{"compound": "Ta2Zr4C3", "space_group": "P3m1, trigonal", "method": "PBEsol", "lowest zone-center optical phonon frequency (negative if imaginary) [cm^-1]": -58.87}
{"compound": "Rh3PdGa2", "space_group": "P2/m, monoclinic", "method": "PBEsol+DMFT", "largest lasting magnetic moment of any d shell in the paramagnetic regime [μ_B]": 0.103, "largest instantaneous d-electron local moment [μ_B]": 1.219, "quasiparticle mass renormalisation": 1.182}
{"compound": "Pb4SSe2Te", "space_group": "R3m, rhombohedral", "system": "-1.5% biaxial strain in the (11-20) plane", "method": "GFN1-xTB (tight binding)", "remark": "without LO-TO splitting", "highest optical phonon frequency at Γ [cm^-1]": 275}
{"compound": "BaRhSiO6", "space_group": "P312, trigonal", "method": "LAK", "net magnetization [μB per atom]": 0.32}
{"compound": "Na2BeGeSe3S", "space_group": "P1, triclinic", "system": "-0.75% biaxial strain in the (001) plane", "method": "DD-RSH-CAM", "computed energy band gap [eV]": 3.83}
{"compound": "CeCuGe", "space_group": "P63/mmc, hexagonal", "system": "-0.8% biaxial strain in the (0001) plane", "experimental value": "unstrained CeCuGe (P63/mmc): ordered moment 1.11 μB (for Ce, 1.5 K, neutron powder diffraction)", "method": "AM05", "density of states N(E) averaged over approximately E_F ± 0.2 eV [states/eV per atom]": 2.638, "spin polarisation of the electronic states near the Fermi level [%]": 74.04, "maximum spin magnetic moment on a single atom [μ_B]": 0.682, "energy difference ΔE with respect to the unstrained lattice [meV/atom]": 0.838, "mean in-plane stress σ_∥ (positive = tensile) [GPa]": -0.859}
{"compound": "chalcopyrite CuBS2", "system": "-1% uniaxial strain along [110]", "method": "vdW-DF", "mean atomic volume [Å³/atom]": 15.3}
{"compound": "InAl5As3Bi3", "space_group": "P3m1, trigonal", "method": "HSE06", "computed energy band gap [eV]": 0.20}